Calculations on the orthorhombic Na3GaAs2 (010) surface [No. 72] with DFT-r2SCAN yield a γ_surf of 0.3 J/m^2.

With r²SCAN+rVV10, we obtain for monoclinic Ca3GeSe2S2 [No. 4] an atomic volume of 24 Å3/atom.

With DFT-r2SCAN, we obtain for the (001) surface of Hf7Pd35Te12 [I4/mmm] a γ_surf of 0.1 J/m^2.

With DFT-HSE06, we obtain for rhombohedral Rb3Rh2I9 [No. 167] a theoretical smallest valence-to-conduction band separation at the same k-point of 1.92 eV and a bandgap calculated with spin–orbit coupling (SOC) of 1.72 eV.

Calculations on orthorhombic YBiO3 [No. 62] with DFT-r2SCAN yield a magnetic moment of 0.0 Bohr magnetons per atom.

With DFT-r2SCAN, we obtain for the rhombohedral Cu6Si (11-20) surface [No. 166] a γ_surf of 1.5 J/m^2.

In experiments on Mn2CoGa (F-43m), the saturation moment per atom is 0.525 μB (5 K, magnetometry). With DFT-r2SCAN, we obtain for tetragonal Mn2CoGa [No. 129] a largest site-resolved magnetic moment of 3.59 Bohr magnetons, a magnetization of 0.27 T, a modulus of the electron spin polarization P(E_F) of 47 % and an energy of the lowest non-ferromagnetic order relative to the ferromagnetic state of -206 meV per magnetic atom.

With r²SCAN, with a core hole, we obtain for tetragonal ordered K0.75Na0.25Ir2ZnGe2 [No. 99] (element: Ge) an average Ge 3d5/2 core-electron binding energy (CEBE) in the core-hole approach of 28.93 eV and a largest Ge 3d5/2 core-level shift between any two sites of 0.33 eV.

Experimentally, Zn2GeO4 (R-3) has a bulk modulus of 117.8 GPa (powder, 295 K, synchrotron X-ray diffraction in a diamond anvil cell). Calculations on Zn2GeO4 [R-3] with r²SCAN+rVV10 yield a bulk elastic modulus of 123 GPa.

With DFT-r2SCAN, we obtain for the tetragonal NaCu4Zn5Sn2 (212) surface [No. 127] a γ_surf of 0.8 J/m^2.

With r²SCAN+rVV10, we obtain for K5As4 [I41/a] a shear elastic modulus of 8 GPa and an E of 21 GPa.

Calculations on the H interstitial (H_i) in orthorhombic Li7Ti16N24 [No. 65] with DFT-r2SCAN yield a binding energy E_b of one inserted H atom of 1.52 eV, a relaxation volume Ω_rel of an interstitial hydrogen atom of 1.9 Å³ and a total magnetic moment of the cell with one extra H atom relative to the pristine cell of 0.00 Bohr magnetons.